Calculated properties

Compound & Space group & Case & Theory & Result & measured \\
\hline
SrWO4 & C2/c & Lu substituting for Sr, 1 in 4 & hybrid DFT (HSE06) & calculated max. energy gap near E$_F$ 3.874 eV; calculated E$_{gap}$ (HOMO-LUMO) 1.009 eV; net μ$_{spin}$ per cell 1 μB; maximum atom-resolved spin moment 0.684 μB & - \\
CsCl-type potassium fluoride & - & substitutional sulfur impurity at the fluorine site (SF), 1 of 16 replaced & hybrid DFT (HSE06) & calculated max. energy gap near E$_F$ 4.760 eV; calculated E$_{gap}$ (HOMO-LUMO) 1.434 eV; net μ$_{spin}$ per cell 1 μB; maximum atom-resolved spin moment 0.741 μB & undoped KF (Fm-3m): band gap 10.9 eV \\
Hf$_5$SSe$_9$ & P1 & - & r²SCAN0 & calculated max. energy gap near E$_F$ 2.067 eV; calculated E$_{gap}$ (HOMO-LUMO) 2.067 eV & - \\
PdSrTe & P6$_3$/mmc & - & HISS & calculated max. energy gap near E$_F$ 0.802 eV; calculated E$_{gap}$ (HOMO-LUMO) 0.802 eV & - \\